Computed values

VTaC2(110) (space group P4/mmm, no. 123), 4.4 Å thick layer / r2SCAN / mean density of states in a window of roughly ±0.2 eV centred on E_F 0.459 states/eV per atom
laurionite-type HPbOBr / HSE06 / calculated E_gap 4.13 eV
C1b MnPtSb / r2SCAN / mean density of states in a window of roughly ±0.4 eV centred on E_F 0.319 states/eV per atom / spin polarisation of the electronic states near the Fermi level 45.41 % / largest local magnetic moment (spin contribution) 4.114 Bohr magnetons [lab value: ordered moment 4.02 μB (for Mn, XMCD sum rules)]
wurtzite AlP(10-10) (space group P6_3mc, no. 186), 16.7 Å thick layer / PBE (remark: doubtful: it includes the strain energy of another functional's geometry) / surface energy σ 0.79 J m-2
RuPdSi4(11-20) (space group R-3m, no. 166), 4.0 Å thick layer / PBE / electron work function 4.79 eV
Ba3Zr2TiO9 (space group P-3m1) / LDA (remark: doubtful: it includes the strain energy of another functional's geometry) / ΔH_f -3.59 eV/atom
BaSrC4N4S4 (space group C2, no. 5) / PET-OMat-S (machine-learned potential) / G_VRH 11.11 GPa / VRH-averaged elastic modulus E 28.11 GPa / maximum phonon frequency at Γ (simulation cell) 2079 1/cm / formation energy referenced to the C2/c phases of BaC2N2S2 and SrC2N2S2 1.070 meV per atom / ν_H 0.265 / isotropic aggregate V_P 3.715 km s⁻¹
SiS2 (space group P21/c), B substituting for Si, 1 in 12 / r2SCAN+D3(BJ) / substitution energy 2.42 eV
MgPb(11-20) (space group R-3m, no. 166), 3.6 Å thick layer / PBE / surface energy σ 0.47 J m-2
hcp Cd (space group P6_3/mmc, no. 194), substitutional Mg atom, (0001)-oriented, in-plane biaxial strain of +2%, 1 of 36 sites doped / r2SCAN+rVV10 (remark: doubtful) / mean density of states in a window of roughly ±0.4 eV centred on E_F 0.317 states/eV per atom
Rb3Cr2Cl9 (space group P6_3/mmc, no. 194), Cl-site Br (4-fold site), 1 of 18 replaced / PBEsol / total spin moment per cell 12 Bohr magnetons / largest local magnetic moment (spin contribution) 2.551 Bohr magnetons
Si7C (space group P-43m), B substituting for Si (next to 1 C), 1 in 28 / PBEsol / cell length a 5.117 Å / avg. dopant–NN distance 1.739 Å / relative variation of the volume per atom -2.863 %
SnSSe (space group C2/m, no. 12) / HSE06 / calculated E_gap 1.38 eV [lab value: SnSSe (alloy, P-3m1): band gap 1.59 eV (nanostructure, diffuse reflectance)]
rutile VO2 (space group P42/mnm), (001) surface, 5.6 Å film / revPBE / total magnetic moment per atom 0.33 μB per atom
YCuAs2 (space group P4/nmm, no. 129) / r2SCAN / mean density of states in a window of roughly ±0.4 eV centred on E_F 0.230 states/eV per atom
Mg2SiGeO6 (space group R3, no. 146) / HSE06@PBE / calculated E_gap 5.16 eV
PbCdSe2(11-20) (space group R-3m, no. 166), 8.3 Å thick layer / RPBE / E_vac − E_CBM 3.58 eV
CdZnO2 (space group Pmm2, no. 25), ε_biaxial = +1%, strain plane (100) in the ordered-cell basis / PBE / cell length a 3.368 Å / lattice parameter b 3.458 Å / c lattice constant 5.018 Å
Ag (space group Fm-3m), (110) surface, 4.2 Å film / SCC-DFTB (tight binding) / surface energy σ 1.27 J m-2 [lab value: Ag (Fm-3m): mean surface energy 1.14 J/m² (crystal-vapor)]
MgZnO2 (space group P3m1, no. 156), neutral missing Zn atom, 36-atom host supercell / PBE / average outward displacement of the defect's nearest neighbors 0.247 Å / displacement d_max of the most displaced host atom 0.365 Å
HfPtSi(110) (space group F-43m, no. 216), 10.8 Å thick layer / PBE / E_vac − E_CBM 3.97 eV
TaNbN2, (010)-oriented film, ca. 12 Å thick, in the ordered crystal's own setting / PBE / mean density of states in a window of roughly ±0.2 eV centred on E_F 0.420 states/eV per atom
zinc-blende CdSe(110) (space group F-43m, no. 216), 12.9 Å thick layer / HSE06@PBE / calculated minimum direct band gap 1.914 eV [lab value: bulk CdSe (sphalerite, F-43m): band gap 1.7 eV (300 K, direct)]
AuAlSe2 (space group Pmn21), sheet, 2 layers / HSE06@PBE / E_vac − E_CBM 4.01 eV